Computed values

## O3ZnZr in R3c, No. 161
PBEsol results
volume: 11.6 Å³ per atom

## Cd2SSe in P63mc, No. 186
PBE results
energy of formation: -0.62 eV per atom

## WB4 in Immm
rev-vdW-DF2 results
remark: doubtful: it includes the strain energy of another functional's geometry
energy of formation: -0.12 eV per atom

## Rh2O3(II)-type Ga2O3
PBEsol results
density: 6.572 g/cm³
mean distance to the nearest neighbour: 1.943 Å
lattice constant a: 7.367 Å
lattice constant b: 5.018 Å
lattice constant c: 5.125 Å
mean distance from the Ga site to its 6 nearest neighbours: 2.014 Å
observed: Ga2O3 (α (corundum), R-3c): density = 6.4762 g/cm³ (297 K, X-ray density)

## γ-F2Sn, (001) in-plane biaxial strain of +2%
LAK results
volume: 18.4 Å³ per atom
observed: unstrained F2Sn (P212121): volume = 18.11 Å³/atom (diffraction)

## BaHf2O6Sr in Cmmm, No. 65
PBEsol results
mean electron mass: 0.47 electron masses

## InLi in Pm-3m, No. 221
LDA results
density of states within about 0.2 eV of the Fermi level: 0.275 states/eV per atom
mean Fermi velocity: 12.62 10⁵ m/s

## Ge3SiO8 in R-3, +1.6% uniaxial strain along [1-100]
PBE0@PBE results
calculated band gap: 3.89 eV

## Bi2SbTe3 in P3m1, -2% biaxial strain in the (0001) plane
LDA results
remark: doubtful: the gap is so narrow that the bands may be crossed or inverted
calculated band gap: 0.09 eV

## rock-salt ZnS in Fm-3m
PBE results
volume: 16.6 Å³ per atom
observed: ZnS (8-layer polytype, P63mc): volume = 19.71 Å³/atom (diffraction)

## Ge2Sc2Se5 in P-3m1, No. 164
PBE results
remark: doubtful: it includes the strain energy of another functional's geometry
energy of formation: -0.99 eV per atom

## VIrSi in Pnma
PBE results
largest spin moment on one atom: 0.000 μB

## AlGa2InO6 in Cm, No. 8, +3% [010] uniaxial strain, lateral dimensions fixed
LDA results
remark: doubtful
hole mass (harmonic mean over directions): 0.883 m_e

## Cs3Tl2Cl5 in P4/mmm
PBE results
density: 4.812 g/cm³
mean distance to the nearest neighbour: 3.510 Å
lattice constant a: 4.079 Å
lattice constant c: 20.42 Å
mean distance from the Tl site to its 8 nearest neighbours: 3.460 Å

## B2 CsI, at 8 GPa
r2SCAN results
melting point: 2513 K
observed: CsI (Pm-3m): melting point = 894 K (single crystal, undoped)

## Cd2Hg2SSeTe2 in Pmm2, No. 25
PBEsol results
volume: 30.4 Å³ per atom

## S4TaW in P-6m2, No. 187, (0001) in-plane biaxial strain of -0.5%
r2SCAN results
density of states within about 0.2 eV of the Fermi level: 0.371 states/eV per atom

## AgTaW3 in Cm, No. 8, at 5 GPa
r2SCAN results
density of states within about 0.2 eV of the Fermi level: 0.603 states/eV per atom

## NbP2Ta in P3m1, No. 156
vdW-DF-C09 results
mean Fermi velocity: 2.177 10⁵ m/s

## Si6Ta2Ti in C222, No. 21
PET-OMat-S (machine-learned potential) results
energy of formation: -0.49 eV per atom

## Au3Pt4 in R3m, No. 160
EAM (force field) results
lowest optical phonon at the zone centre (negative if imaginary): 21.04 cm⁻¹

## Cs3F6Mo in Fm-3m, No. 225, at 15 GPa
PBEsol results
largest spin moment on one atom: 2.460 μB

## Ni5CuSe6 in R-3
PBE results
volume: 15.8 Å³ per atom

## InAlO3 in R3m
LDA results
remark: doubtful
hole mass (harmonic mean over directions): 2.405 m_e

## IrNiSiZn in F-43m, No. 216, at 6 GPa
SCAN results
density of states at the Fermi level: 0.473 states/eV per atom
mean Fermi velocity: 6.555 10⁵ m/s

## Mg2SSe in Cm, No. 8
PBEsol results
mean electron mass: 0.22 electron masses

## AuCo2Ge2 in Pmma, No. 51
PBE results
volume: 14.5 Å³ per atom

## Cu2InLu in Fm-3m, No. 225, fixed LuAu2In cell
PBE results
density of states within about 0.2 eV of the Fermi level: 0.419 states/eV per atom
mean Fermi velocity: 7.217 10⁵ m/s

## GeO4Si in I-4, No. 82, fixed SnSiO4 cell
GLLB-SC results
mean electron mass: 0.63 electron masses

## Zn2PBr in R-3m
PBE results
volume: 19.7 Å³ per atom

## PtNiGe3 in P3m1
PET-OMat-S (machine-learned potential) results
remark: without LO-TO splitting
top optical phonon: 202 cm⁻¹

## Al3GaO6 in R3, No. 146, (0001) in-plane biaxial strain of +2.4%
GW (G₀W₀@PBE) results
calculated band gap: 6.24 eV
observed: Al3GaO6 (alloy, R-3c): band gap = 7.88 eV (film, XPS energy-loss onset)